Calculated properties

According to PET-OMat-S (machine-learned potential), rhombohedral LaLuH6 (space group R-3m) has a C44 of 23.31 GPa.
In experiments on Nb0.5Mo0.5 (alloy, bcc, Im-3m), the Debye temperature is 380 K (calorimetric). According to GGA-PBE, cubic NbMo (space group Pm-3m) has a C44 of 61.27 GPa, a Voigt-Reuss-Hill Poisson ratio ν_VRH of 0.335, a polycrystalline longitudinal sound velocity of 5.902 km/s, a shear sound speed (polycrystalline) of 2.943 km/s and a ΘD (elastic) of 383.9 K.
At the PET-OMAD-S (machine-learned potential) level, HfTaC2 (space group P4/mmm) shows a C44 of 128.0 GPa.
At the MACE-MPA-0 (machine-learned potential) level, Sc4GaN5 (space group R-3m) shows a C44 of 116.2 GPa, a Voigt-Reuss-Hill Poisson ratio ν_VRH of 0.229, a polycrystalline longitudinal sound velocity of 8.881 km/s, a shear sound speed (polycrystalline) of 5.265 km/s and a ΘD (elastic) of 778.2 K.
According to PET-OMat-S (machine-learned potential), ZrCrN2 (space group P4/mmm) has a C44 of 101.2 GPa, a Voigt-Reuss-Hill Poisson ratio ν_VRH of 0.242, a polycrystalline longitudinal sound velocity of 7.526 km/s, a shear sound speed (polycrystalline) of 4.392 km/s and a ΘD (elastic) of 654.0 K.
At the SevenNet-0 (machine-learned potential) level, Sc2LaAlO6 (space group R3) shows a C44 of 64.93 GPa, a Voigt-Reuss-Hill Poisson ratio ν_VRH of 0.299, a polycrystalline longitudinal sound velocity of 7.239 km/s, a shear sound speed (polycrystalline) of 3.878 km/s and a ΘD (elastic) of 566.9 K.
At the MACE-MPA-0 (machine-learned potential) level, YLuO3 (space group P-3m1) shows a C44 of 87.33 GPa, a Voigt-Reuss-Hill Poisson ratio ν_VRH of 0.347, a polycrystalline longitudinal sound velocity of 5.404 km/s, a shear sound speed (polycrystalline) of 2.614 km/s and a ΘD (elastic) of 369.5 K.
Experimentally, Al (Fm-3m) has a Poisson's ratio of 0.33 (cast), a longitudinal speed of sound of 6.42 km/s (polycrystal, 295 K) and a transverse speed of sound of 3.04 km/s (298 K). Experimentally, Al (phase not stated) has a Debye temperature of 398 K (32.4 K, calorimetric, from T^3 law at one temperature). At the PET-MAD-S 1.6 (machine-learned potential) level, dhcp aluminium (initial symmetry P63/mmc) shows a C44 of 25.32 GPa, a Voigt-Reuss-Hill Poisson ratio ν_VRH of 0.336, a polycrystalline longitudinal sound velocity of 6.769 km/s, a shear sound speed (polycrystalline) of 3.365 km/s and a ΘD (elastic) of 446.3 K.
As measured, NbAs (I41md) has a Debye temperature of 450 K (Weyl semimetal phase, single crystal, calorimetric, thermal relaxation calorimetry). According to GGA-PBEsol, NbAs (space group I41md) has a C44 of 92.56 GPa, a Voigt-Reuss-Hill Poisson ratio ν_VRH of 0.272, a polycrystalline longitudinal sound velocity of 6.125 km/s, a shear sound speed (polycrystalline) of 3.427 km/s and a ΘD (elastic) of 440.3 K.
At the MACE-MPA-0 (machine-learned potential) level, rhombohedral SrNb3O6 (space group R3m) shows a C44 of 8.12 GPa.
At the PET-OMat-S (machine-learned potential) level, CdCu2O3 (space group P3m1) shows a C44 of 8.49 GPa, a Voigt-Reuss-Hill Poisson ratio ν_VRH of 0.435, a polycrystalline longitudinal sound velocity of 4.647 km/s, a shear sound speed (polycrystalline) of 1.575 km/s and a ΘD (elastic) of 225.6 K.
At the MACE-MPA-0 (machine-learned potential) level, tetragonal SnSi3 (space group P-4m2) (constrained to the GeSi3 lattice) shows a C44 of 24.54 GPa.
At the r²SCAN level, titanium(III) nitride (constrained to the ZrN lattice) shows a C44 of 134.6 GPa.
According to GGA-PBEsol, RuRhNiAl (space group F-43m) has a C44 of 162.4 GPa, a maximum local spin moment of 0.238 Bohr magnetons, a direction-averaged ωp of 4.200 eV, a ⟨ρλ⟩ (orientational average) of 7.741 10⁻¹⁶ Ω m², a Voigt-Reuss-Hill Poisson ratio ν_VRH of 0.319 and a polycrystalline longitudinal sound velocity of 6.033 km/s.
According to PET-OMAD-S+D3(BJ) (machine-learned potential), rhombohedral Al2TeSe (space group R3m) has a C44 of 4.91 GPa and a Voigt-Reuss-Hill Poisson ratio ν_VRH of 0.338.
At the GGA-PBEsol level, CsCl-type LiAg shows a C44 of 35.93 GPa and a Voigt-Reuss-Hill Poisson ratio ν_VRH of 0.374.
At the MACE-MPA-0 (machine-learned potential) level, rhombohedral PFeNi2O6 (space group R3) shows a C44 of 88.09 GPa.
According to SevenNet-l3i5 (machine-learned potential), trigonal Cu4InGa3O8 (space group P-3m1) has a C44 of 28.70 GPa, a Voigt-Reuss-Hill Poisson ratio ν_VRH of 0.350, a polycrystalline longitudinal sound velocity of 5.916 km/s, a shear sound speed (polycrystalline) of 2.841 km/s and a ΘD (elastic) of 414.8 K.
According to MACE-MPA-0 (machine-learned potential), rhombohedral Mg2NbGeO6 (space group R3) has a C44 of 64.65 GPa, a Voigt-Reuss-Hill Poisson ratio ν_VRH of 0.288, a polycrystalline longitudinal sound velocity of 6.849 km/s, a shear sound speed (polycrystalline) of 3.737 km/s and a ΘD (elastic) of 560.8 K.
At the SevenNet-l3i5 (machine-learned potential) level, tetragonal Cr2Ga (space group I4/mmm) shows a C44 of 61.00 GPa, a Voigt-Reuss-Hill Poisson ratio ν_VRH of 0.390, a polycrystalline longitudinal sound velocity of 5.306 km/s, a shear sound speed (polycrystalline) of 2.256 km/s and a ΘD (elastic) of 326.1 K.
At the PET-OMat-S (machine-learned potential) level, trigonal CoIr2Si6 (space group P-3m1) shows a C44 of 57.97 GPa, a Voigt-Reuss-Hill Poisson ratio ν_VRH of 0.381, a polycrystalline longitudinal sound velocity of 5.492 km/s, a shear sound speed (polycrystalline) of 2.412 km/s and a ΘD (elastic) of 330.9 K.
According to Stillinger-Weber (force field), Hg4TeSe2S (space group P-42m) (on the lattice of Cd4TeSe2S) has a C44 of 22.35 GPa, a Voigt-Reuss-Hill Poisson ratio ν_VRH of 0.346, a polycrystalline longitudinal sound velocity of 3.095 km/s, a shear sound speed (polycrystalline) of 1.501 km/s and a ΘD (elastic) of 164.6 K.
According to MEAM (force field), rhombohedral MnFe2Co (space group R-3m) has a C44 of 43.37 GPa, a Voigt-Reuss-Hill Poisson ratio ν_VRH of 0.362, a polycrystalline longitudinal sound velocity of 5.575 km/s, a shear sound speed (polycrystalline) of 2.591 km/s and a ΘD (elastic) of 382.1 K.
At the MACE-MPA-0 (machine-learned potential) level, tetragonal Mg2Co3Pd3C2 (space group P-4m2) shows a C44 of 38.13 GPa, a Voigt-Reuss-Hill Poisson ratio ν_VRH of 0.336, a polycrystalline longitudinal sound velocity of 5.256 km/s, a shear sound speed (polycrystalline) of 2.615 km/s and a ΘD (elastic) of 378.4 K.
In experiments on NbN (hexagonal epsilon-NbN, P63/mmc), the Poisson's ratio is 0.272 (ceramic, 300 K, ultrasonic interferometry), the longitudinal speed of sound is 8.77 km/s (ceramic, 300 K, ultrasonic interferometry), the transverse speed of sound is 4.91 km/s (ceramic, 300 K, ultrasonic interferometry) and the Debye temperature is 738 K (ceramic, 300 K, from elastic constants, ultrasonic interferometry). At the MACE-MPA-0+D3(BJ) (machine-learned potential) level, tetragonal niobium(III) nitride (space group I41md) shows a C44 of 179.4 GPa, a Voigt-Reuss-Hill Poisson ratio ν_VRH of 0.305, a polycrystalline longitudinal sound velocity of 8.803 km/s, a shear sound speed (polycrystalline) of 4.667 km/s and a ΘD (elastic) of 702.8 K.
At the SevenNet-l3i5 (machine-learned potential) level, trigonal In2CO (space group P3m1) shows a C44 of 41.51 GPa, a Voigt-Reuss-Hill Poisson ratio ν_VRH of 0.326, a polycrystalline longitudinal sound velocity of 4.758 km/s, a shear sound speed (polycrystalline) of 2.416 km/s and a ΘD (elastic) of 314.7 K.
When Au (Fm-3m) is measured, the C44 is 42 GPa (fcc), the Poisson's ratio is 0.42, the longitudinal speed of sound is 3.2 km/s, the transverse speed of sound is 1200 m/s (293 K, hard-drawn) and the Debye temperature is 170 K (fcc). At the GGA-PBEsol level, gold shows a C44 of 37.34 GPa, a Voigt-Reuss-Hill Poisson ratio ν_VRH of 0.430, a polycrystalline longitudinal sound velocity of 3.302 km/s, a shear sound speed (polycrystalline) of 1.154 km/s and a ΘD (elastic) of 151.0 K.
At the PET-MAD-S 1.6 (machine-learned potential) level, trigonal Al3As2Sb (space group P3m1) shows a C44 of 31.92 GPa, a Voigt-Reuss-Hill Poisson ratio ν_VRH of 0.261, an empirically predicted hardness HV of 5.247 GPa, a polycrystalline longitudinal sound velocity of 5.251 km/s, a shear sound speed (polycrystalline) of 2.986 km/s and a ΘD (elastic) of 337.8 K.
In experiments on MgGeO3 (R-3), the longitudinal speed of sound is 7.97 km/s (ilmenite structure, polycrystal) and the transverse speed of sound is 4.21 km/s (ilmenite structure, polycrystal). At the PET-OMat-S (machine-learned potential) level, ilmenite-type magnesium metagermanate (space group R-3) shows a C44 of 74.71 GPa, a Voigt-Reuss-Hill Poisson ratio ν_VRH of 0.266, a polycrystalline longitudinal sound velocity of 7.718 km/s, a shear sound speed (polycrystalline) of 4.358 km/s and a ΘD (elastic) of 667.6 K.
At the PET-OMat-S (machine-learned potential) level, Hg3S2Te (space group P3m1) shows a C44 of 9.91 GPa, a Voigt-Reuss-Hill Poisson ratio ν_VRH of 0.362, a polycrystalline longitudinal sound velocity of 2.807 km/s, a shear sound speed (polycrystalline) of 1.305 km/s and a ΘD (elastic) of 140.5 K.
At the PET-MAD-S 1.6 (machine-learned potential) level, rhombohedral CsRbH2 (space group R-3m) shows a C44 of 12.83 GPa, a Voigt-Reuss-Hill Poisson ratio ν_VRH of 0.153, a polycrystalline longitudinal sound velocity of 2.788 km/s, a shear sound speed (polycrystalline) of 1.784 km/s and a ΘD (elastic) of 189.3 K.
According to SevenNet-l3i5 (machine-learned potential), tetragonal Eu3In2O5F2 (space group I4/mmm) has a C44 of 27.75 GPa, a Voigt-Reuss-Hill Poisson ratio ν_VRH of 0.357, a polycrystalline longitudinal sound velocity of 4.653 km/s, a shear sound speed (polycrystalline) of 2.197 km/s and a ΘD (elastic) of 292.6 K.